formula  symmetry  case  method  remark  result  lab value
Co3Hf2Y2  R-3m, rhombohedral  -  DFT-LDA  -  D(E) averaged from about 0.2 eV below to about 0.2 eV above E_F 0.656 states/eV per atom  -
BiInSb2Te6  C2, monoclinic  Imm2 order with 67% unlike pairs  PET-OMAD-S (machine-learned potential)  doubtful  volume per atom 31 Å3/atom  -
gamma-TiAl  P4/mmm  -0.5% uniaxial strain along [001]  DFT-LDA  -  D(E) averaged from about 0.2 eV below to about 0.2 eV above E_F 0.909 states/eV per atom; Fermi velocity averaged over the Fermi surface 3.671 10⁵ m/s; E(ε) − E(0) 0.177 meV/atom; axial stress under uniaxial loading (tensile positive) -0.541 GPa  -
delta-vanadium oxyphosphate  -  -  GW (G₀W₀@r²SCAN)  -  theoretical direct gap E_g,dir 3.982 eV  -
C3CrTaW2  R3m, rhombohedral  at 3 GPa  PET-MAD-S 1.6 (machine-learned potential)  -  volume per atom 11 Å3/atom  -
YAuOTe  Cmme  on the lattice of YAuOSe  r2SCAN meta-GGA  -  theoretical band gap 0.3 eV  -
FeHg2Al3Ga3  P-62m  -  r2SCAN meta-GGA  doubtful  formation energy from the elements 0.1 eV/atom  -
CuPZr3  Cmcm, orthorhombic  -  vdW-DF-C09  doubtful: it includes the strain energy of another functional's geometry  formation energy from the elements -0.6 eV/atom  -
AgAlCuInTe4  I-4, tetragonal  -  r2SCAN meta-GGA  -  formation energy from the elements -0.4 eV/atom  -
Cu3Ta  P-6m2, hexagonal  -  r2SCAN meta-GGA  -  theoretical band gap 0.0 eV  -
MgNa2SSe3Sn  Cm, monoclinic  -  HSE06 hybrid DFT  -  volume per atom 29 Å3/atom  -
HfO8SiSn2  Pmmn, orthorhombic  -  GGA-PBEsol  doubtful: a label or description may not fit the structure that was computed  energy relative to the Immm ordering -20.16 meV/atom  -
SrCuSBr  P4/nmm  -  WC  -  theoretical direct gap E_g,dir 0.505 eV  -
MgScIr4  F-43m  -  HSE12s+SOC  -  D(E) averaged from about 0.2 eV below to about 0.2 eV above E_F 0.706 states/eV per atom  -
ordered PbAs0.5P0.5  Amm2, orthorhombic  -  BEEF-vdW  doubtful: it includes the strain energy of another functional's geometry  formation energy from the elements 0.2 eV/atom  -
Ba3Sr5Mg  Imm2  -  MS1  -  D(E) averaged from about 0.2 eV below to about 0.2 eV above E_F 1.052 states/eV per atom  -
AlNiPb  F-43m, cubic  -  GGA-PBEsol  without LO-TO splitting  maximum zone-center phonon frequency (no LO-TO splitting) 217 cm⁻¹  -
AlNaS2  R3m, rhombohedral  -  DFT-LDA  without LO-TO splitting  maximum zone-center phonon frequency (no LO-TO splitting) 449 cm⁻¹  -
C6H10N4O  P-1, triclinic  at 1 GPa  rVV10  -  CBM effective mass 2.84 m_e  -
In4SiO8  C2/m  -  mBJ  -  CBM effective mass 0.35 m_e  -
Ag3AuCo3Rh  P-4m2, tetragonal  -  GGA-PBEsol  -  formation energy from the elements 0.3 eV/atom  -
Cu2NiPd3  P4/mmm, tetragonal  -  vdW-DF-cx  -  magnetic moment 0.2 μB per atom  -
ordered Si0.375Ge0.625O2  P1, triclinic  -  HSE12  -  theoretical direct gap E_g,dir 6.657 eV  -
CTe2 (carbon ditelluride)  Pbcn, orthorhombic  -  SCAN+rVV10  doubtful  CBM effective mass 0.71 m_e  -
Nb3Si2  P4/mbm  -  DFT-LDA  -  D(E) averaged from about 0.2 eV below to about 0.2 eV above E_F 0.720 states/eV per atom  -
C5FeO5  C2/c, monoclinic  -  rVV10  -  volume per atom 15 Å3/atom  volume = 16.01 Å³/atom (diffraction)
CoNi9Pd2  I4/mmm, tetragonal  I4/mmm order with 67% unlike pairs  GGA-PBEsol  -  magnetic moment 0.7 μB per atom  -
RuCo3Ni  Imm2  -  GGA-PBEsol  -  formation energy from the elements 0.1 eV/atom  -
Cd4Pb6S5Se4Te  Pm, monoclinic  -4.5% uniaxial strain along [100], other dimensions held  HSE06 hybrid DFT  -  theoretical direct gap E_g,dir 0.693 eV  -
AuRhTa  I4mm, tetragonal  -3.6% biaxial strain in the (001) plane  GGA-PBEsol  -  D(E) averaged from about 0.2 eV below to about 0.2 eV above E_F 0.664 states/eV per atom; Fermi velocity averaged over the Fermi surface 3.576 10⁵ m/s; E(ε) − E(0) 51.54 meV/atom; average in-plane stress (σ_xx + σ_yy)/2 (tensile > 0) -13.80 GPa  -
Ba2SSeTe2Ti  Immm, orthorhombic  -  MS2  doubtful: it includes the strain energy of another functional's geometry  formation energy from the elements -1.7 eV/atom  -
Al2CS  I-42d, tetragonal  -  GGA-PBEsol  doubtful  hole conductivity effective mass (directional harmonic mean) 0.487 m_e  -